DFT results

We ran OFR2 on TaNbTe2 (P-62m) and found that its average volume per atom is 21.2 Å³/atom.
We ran LDA on CsYIn2I4Br2 (P1) and found that its average volume per atom is 41.0 Å³/atom.
When molybdenum monoarsenide (P-6m2) is calculated with r²SCAN+rVV10, the average volume per atom is 16.1 Å³/atom.
We ran SevenNet-l3i5 (machine-learned potential) on Ca2Mn3AgGe4 (C222) and found that its average volume per atom is 18.7 Å³/atom.
When MgHg3S4 (P3m1) is calculated with HSE06, the average volume per atom is 25.2 Å³/atom.
We ran PBEsol on TaTiC (Cm) and found that its average volume per atom is 13.2 Å³/atom.
We ran SevenNet-l3i5 (machine-learned potential) on Cd3In2O6 (R3m) and found that its average volume per atom is 15.6 Å³/atom.
We ran TPSS on Sb2Te3 (Fdd2) and found that its average volume per atom is 34.5 Å³/atom. Measurements on Sb2Te3 (R-3m) find a volume of 31.97 Å³/atom (302 K, diffraction).
When MgCdSe2 (Cm) is calculated with r2SCAN, the average volume per atom is 27.5 Å³/atom.
We ran HSE06 on copper aluminum disulfide (P3m1) and found that its average volume per atom is 16.6 Å³/atom. As measured, CuAlS2 (I-42d) has a volume of 18.57 Å³/atom (diffraction).
We ran PET-MAD-S 1.6 (machine-learned potential) on In7As2Sb5 (R3m) and found that its average volume per atom is 33.0 Å³/atom.
When KCuH2 (C2/m) (+2% uniaxial strain along [001]) is calculated with r2SCAN, the average volume per atom is 15.9 Å³/atom.
When rubidium germanide (P-62m) is calculated with PBEsol, the average volume per atom is 45.2 Å³/atom. Experimentally, RbGe (P-43n) has a volume of 35.92 Å³/atom (296 K, diffraction).
We ran SCAN+rVV10 on calcium pyrophosphate (C2/m) and found that its average volume per atom is 12.9 Å³/atom. As measured, Ca2P2O7 (P41) has a volume of 12.27 Å³/atom (diffraction).
We ran PET-OMat-S (machine-learned potential) on CaAgZnSi2 (I-4m2) (ε_biax = +1.5% in the (001) plane) and found that its average volume per atom is 19.2 Å³/atom.
We ran r2SCAN on indium tantalate (C2/m) (uniaxial strain ε = +0.75% along [010]) and found that its average volume per atom is 14.3 Å³/atom. When unstrained InTaO4 (P2/c) is measured, the volume is 11.98 Å³/atom (diffraction).